Formula  Symmetry  Case  experiment  Theory  Remark  Result
bismuth sulphide  -  2D sheet, -1% biaxial strain in its plane  -  LDA  -  reciprocal of the direction-averaged inverse hole effective mass 0.805 mₑ; E(ε) − E(0) 2.041 meV atom⁻¹; average in-plane stress (tensile positive) -1.023 N/m
GaF3  R-3c  -  density = 4.47 g/cm³ (rhombohedral), a = 5.012, c = 12.99 Å (293 K, diffraction)  PBEsol  doubtful  volumetric mass density 4.471 g/cm3; average nearest-neighbor distance ⟨dNN⟩ 1.899 Å; cell parameter along the c axis 13.13 Å; average of the 6 shortest interatomic distances from the Ga site 1.899 Å
trigonal InAgOS  #156  -  -  PBE  -  volumetric mass density 5.549 g/cm3; average nearest-neighbor distance ⟨dNN⟩ 2.338 Å; lattice constant a 3.786 Å; cell parameter along the c axis 6.525 Å; average of the 4 shortest interatomic distances from the S site 2.450 Å
monoclinic ordered Ge0.375Si0.625  #8  at 2 GPa  -  SevenNet-l3i5 (machine-learned potential)  -  atomic volume 21.1 Å³ per atom
monoclinic Ni2PtVSi4  #6  -  -  PET-OMat-S (machine-learned potential)  -  atomic volume 13.9 Å³ per atom
rocksalt magnesium selenide  -  -  density = 4.21 g/cm³ (rock salt), a = 5.45 Å (rock-salt, 298 K)  PBE  -  volumetric mass density 4.113 g/cm3; average nearest-neighbor distance ⟨dNN⟩ 2.752 Å; lattice constant a 5.504 Å; average of the 6 shortest interatomic distances from the Se site 2.752 Å
monoclinic Ni4Pt3  #12  no spin  -  PBEsol  doubtful: it includes the strain energy of another functional's geometry  total energy relative to the FM-initialised calculation 52.78 meV per Ni atom
CoNiGeSi  P21  +1.6% biaxial strain in the (001) plane  -  revPBE  -  average DOS within approximately ±0.2 eV of the Fermi level 0.501 states/eV per atom
tetragonal ordered CdTe0.5Se0.5  #115  -2.4% biaxial strain in the (110) plane  -  HSE06@PBE  -  calculated bandgap energy 1.11 eV
trigonal Pb2GeSe3  #164  +2.4% shear strain between [0001] and [1-100]  -  r2SCAN  -  calculated bandgap energy 0.16 eV
Nb  Fm-3m  -  -  PET-MAD-S 1.6 (machine-learned potential)  -  ΔE vs. BCC 339.9 meV atom⁻¹
GeSi3  P-4m2  +3% biaxial strain in the (100) plane  -  LDA  doubtful: the gap is so narrow that the bands may be crossed or inverted  calculated bandgap energy 0.10 eV
trigonal TlKCl2  #164  -  -  SevenNet-l3i5 (machine-learned potential)  -  minimum optical phonon frequency ω_min at the Γ point (imaginary modes negative) 25.70 cm⁻¹
hexagonal MoWTi2Te8  #187  +1.6% uniaxial strain along [1-100]  -  rev-vdW-DF2  -  lattice constant a 3.677 Å; cell parameter along the c axis 27.48 Å; volumetric mass density 7.283 g/cm3; average nearest-neighbor distance ⟨dNN⟩ 2.763 Å; smallest first-neighbour distance of titanium 2.771 Å; d_max from Ti to its first coordination shell 2.774 Å
cubic AlNb6As  #200  -  -  PET-MAD-S 1.6 (machine-learned potential)  -  G_Hill 64.39 GPa; Young's modulus (Voigt–Reuss–Hill average) 166.9 GPa; elastic stiffness c11 239.4 GPa; elastic stiffness c12 84.84 GPa; elastic stiffness c44 56.97 GPa; polycrystalline Poisson's ratio ν (Hill average) 0.296
tetragonal Al2PtRh  #123  -  -  LAK  -  average DOS within approximately ±0.2 eV of the Fermi level 0.381 states/eV per atom; mean Fermi velocity ⟨vF⟩ 6.447 10⁵ m/s
InBAsP  Pmm2  -  -  PET-OMat-S (machine-learned potential)  -  formation energy per atom 0.13 eV atom⁻¹
WO2  -  sheet  -  HSE06@PBE  -  conduction band minimum below the vacuum level 4.46 eV
orthorhombic Sn3Co2Fe  #65  +1% uniaxial strain along [100], other dimensions held  -  PBE  -  average DOS within approximately ±0.2 eV of the Fermi level 1.001 states/eV per atom; spin polarisation near the Fermi level -54.30 %; maximum site-projected spin moment 1.502 μ_B
tetragonal tin(II) oxide  -  -0.8% biaxial strain in the (001) plane  -  revPBE+D3(BJ)  without LO-TO splitting  highest optical phonon frequency at Γ 534 cm⁻¹
tetragonal FeMnNa2F6  #127  -  -  PBE+U  -  net magnetic moment μ 0.00 μB/atom
fluorite-type Sn2Pt  -  -  -  PBE  -  average DOS within approximately ±0.2 eV of the Fermi level 0.364 states/eV per atom; mean Fermi velocity ⟨vF⟩ 8.853 10⁵ m/s; G_Hill 24.04 GPa; Young's modulus (Voigt–Reuss–Hill average) 66.32 GPa; elastic stiffness c11 131.4 GPa; elastic stiffness c12 71.62 GPa
Fe6CoNi  Amm2  -  -  PBE  -  average DOS within approximately ±0.2 eV of the Fermi level 0.916 states/eV per atom; spin polarisation near the Fermi level -40.55 %; maximum site-projected spin moment 2.584 μ_B
trigonal ordered In0.5Sc0.5N  #156  -  -  r2SCAN  doubtful: it includes the strain energy of another functional's geometry  formation energy per atom -1.02 eV atom⁻¹